Simulation summary

compound & space group & system & lab value & theory & result \\
\hline
Lu2Zr2O7 & Amm2 & - & - & r2SCAN & calculated density 7.82 g/cm^3; energy relative to the most stable decomposition products 96 meV per atom; cohesive energy per atom 7.35 eV atom⁻¹ \\
FePd$_{2}$ intermetallic & Pnma, No. 62 & - & - & r2SCAN & B$_{0}$ 182 GPa \\
titanium gold antimonide (Ti$_{3}$AuSb$_{5}$) & P6$_{3}$/mcm, No. 193 & - & - & r²SCAN+rVV10 & calculated density 8.27 g/cm^3; energy relative to the most stable decomposition products 420 meV per atom; cohesive energy per atom 3.65 eV atom⁻¹; total density of states (TDOS) at E$_{F}$ 0.57 per eV per atom \\
Fe7Si3O10(OH)8 & P1 & - & - & the RPA on the spins' coupling (on r²SCAN+U's orbitals) & RPA ferromagnetic stabilization energy -25 meV per magnetic atom \\
ZrTi2Nb & P21/m & - & - & r2SCAN & V/N 19.2 Å3/atom \\
YRhWO6 & P-31c & - & - & r2SCAN & formation energy from the elements -2.38 eV atom⁻¹ \\
CuCoSe2 & P-42m & (100) surface & - & r2SCAN & electron work function 4.51 eV \\
titanium tungsten nitride (TiWN$_{2}$) & P$\bar{6}$m2, No. 187 & - & - & r2SCAN & calculated density 10.89 g/cm^3; cohesive energy per atom 6.71 eV atom⁻¹; total density of states (TDOS) at E$_{F}$ 0.145 per eV per atom \\
calcium magnesium dioxide & Cmc2$_{1}$, No. 36 & - & - & r2SCAN & V/N 12.8 Å3/atom \\
Ta$_{2}$RuAu intermetallic & P4/mmm, No. 123 & - & - & r2SCAN & calculated density 16.27 g/cm^3; energy relative to the most stable decomposition products 97 meV per atom; cohesive energy per atom 6.60 eV atom⁻¹; total density of states (TDOS) at E$_{F}$ 0.80 per eV per atom \\
cesium dichloroiodate & R$\bar{3}$m, No. 166 & - & formation enthalpy = -511 kJ/mol (powder, reaction calorimetry with aqueous silver nitrate) & r2SCAN & formation energy from the elements -1.32 eV atom⁻¹ \\
cadmium(II) telluride & P4$_{2}$/mnm, No. 136 & (100) surface & CdTe (F-43m): ionisation energy = 5.8 eV & r²SCAN+rVV10 & VBM depth below vacuum 5.70 eV \\